{"formula": "PtLiSi", "sg": "F-43m", "xc": "rVV10", "calculated E_g [eV]": 0.00}
{"formula": "wurtzite AlN", "sg": "P63mc", "case": "+1% biaxial strain in the (0001) plane", "xc": "GW (G0W0 from LDA)", "calculated E_g [eV]": 5.68, "lab value": "unstrained AlN (wurtzite, P63mc): band gap 6.2 eV (298 K)"}
{"formula": "Ge2N2O", "sg": "Imm2", "case": "+3% uniaxial strain along [010]", "xc": "HSE06@PBE", "calculated E_g [eV]": 3.57}
{"formula": "Cs4PbSnSe6", "sg": "Cm", "case": "+2% biaxial strain in the (001) plane", "xc": "rev-vdW-DF2", "calculated E_g [eV]": 1.01}
{"formula": "Ge2Ga2O5", "sg": "P-3m1", "xc": "GGA-PBE", "calculated E_g [eV]": 0.67}
{"formula": "GaSb", "sg": "R-3m", "xc": "r2SCAN+D4", "calculated E_g [eV]": 0.25, "lab value": "GaSb (phase not stated): band gap 0.67 eV (near room temperature)"}
{"formula": "CuO", "sg": "P42/mmc", "case": "-1.5% biaxial strain in the (001) plane", "xc": "DFT-LDA", "calculated E_g [eV]": 0.00}
{"formula": "Laves phase RbBi2", "xc": "revPBE", "calculated E_g [eV]": 0.00, "lab value": "band gap 0 eV (a metal, no gap)"}
{"formula": "In3BN4", "sg": "Cmc21", "xc": "r2SCAN0", "calculated E_g [eV]": 2.03}
{"formula": "ordered W0.8Mo0.2", "sg": "Fmmm", "case": "-1% biaxial strain in the (100) plane", "xc": "GGA-PBE", "calculated E_g [eV]": 0.00}
{"formula": "luzonite-type Ga0.75Al0.25As", "case": "-1.2% biaxial strain in the (001) plane", "xc": "WC", "calculated E_g [eV]": 0.80, "lab value": "Ga0.75Al0.25As (alloy, F-43m): band gap 1.81 eV (film, 300 K, direct, reflectivity)"}
{"formula": "Y2C2N4O", "sg": "C2/c", "case": "-0.5% biaxial strain in the (001) plane", "xc": "HSE06@PBE", "calculated E_g [eV]": 4.82}
{"formula": "PbSiCSn", "sg": "P3m1", "case": "at 1.5 GPa", "xc": "r2SCAN+rVV10", "calculated E_g [eV]": 0.00}
{"formula": "Li4GeCO6", "sg": "C2", "case": "at 16 GPa", "xc": "HSE06 hybrid DFT", "calculated E_g [eV]": 6.50}
{"formula": "ordered Sr0.5Ca0.5O", "sg": "P-6m2", "case": "+1% uniaxial strain along [1-100]", "xc": "GGA-PBEsol", "calculated E_g [eV]": 2.98}
{"formula": "ordered Ge0.75Si0.25O2", "sg": "C2/m", "case": "+2.25% uniaxial strain along [100]", "xc": "PBE+D3(BJ)", "calculated E_g [eV]": 2.02}
{"formula": "ordered Mg0.5Zn0.5SnO3", "sg": "R3", "xc": "HSE06@PBE", "calculated E_g [eV]": 3.76}
{"formula": "CdIn2SnO6", "sg": "P-6m2", "xc": "HSEsol", "calculated E_g [eV]": 0.00}
{"formula": "Mg2TiB6", "sg": "C2/m", "xc": "GGA-PBE", "calculated E_g [eV]": 0.00}
{"formula": "Hf4Co7Ge6", "sg": "Im-3m", "case": "+2.4% biaxial strain in the (110) plane", "xc": "GGA-PBEsol", "calculated E_g [eV]": 0.00}
{"formula": "ordered PbS0.5Se0.5", "sg": "R-3m", "case": "+4.5% uniaxial strain along [0001]", "xc": "AM05", "calculated E_g [eV]": 0.17, "lab value": "unstrained PbS0.5Se0.5 (alloy, Fm-3m): band gap 0.33 eV (300 K)"}
{"formula": "ZnSnO2", "sg": "P4mm", "xc": "HSE06@PBE", "calculated E_g [eV]": 2.19}
{"formula": "CaHCl", "sg": "P63/mmc", "xc": "DFT-LDA", "calculated E_g [eV]": 3.37}
{"formula": "ordered Hf0.25Zr0.25Ti0.5O2", "sg": "C2/m", "xc": "GGA-PBE", "calculated E_g [eV]": 2.06}
{"formula": "AsGaSe2Te", "sg": "R3m", "case": "on the lattice of SbGaSe2Te", "xc": "PBE+D3(BJ)", "calculated E_g [eV]": 0.19}
{"formula": "ZrGeSi2O8", "sg": "P2/m", "case": "-1% biaxial strain in the (100) plane", "xc": "r2SCAN meta-GGA", "calculated E_g [eV]": 1.92}
{"formula": "HgS", "sg": "P63mc", "case": "+2% uniaxial strain along [11-20]", "xc": "r2SCAN meta-GGA", "calculated E_g [eV]": 0.00, "lab value": "unstrained HgS (P3121): band gap 2.0 eV (red form)"}
{"formula": "ZnO", "case": "sheet", "xc": "HSE03", "calculated E_g [eV]": 1.95}
{"formula": "Li4Au2AgAl", "sg": "R-3m", "xc": "rev-vdW-DF2", "calculated E_g [eV]": 0.00}
{"formula": "CoPt2Al", "sg": "R3m", "xc": "rSCAN", "calculated E_g [eV]": 0.00}
{"formula": "Cs2TiF6", "sg": "P-3m1", "xc": "GGA-PBEsol", "calculated E_g [eV]": 4.95}
{"formula": "GeSbCl", "sg": "P3m1", "case": "on the lattice of SnSbCl", "xc": "HSE06 hybrid DFT", "calculated E_g [eV]": 0.00}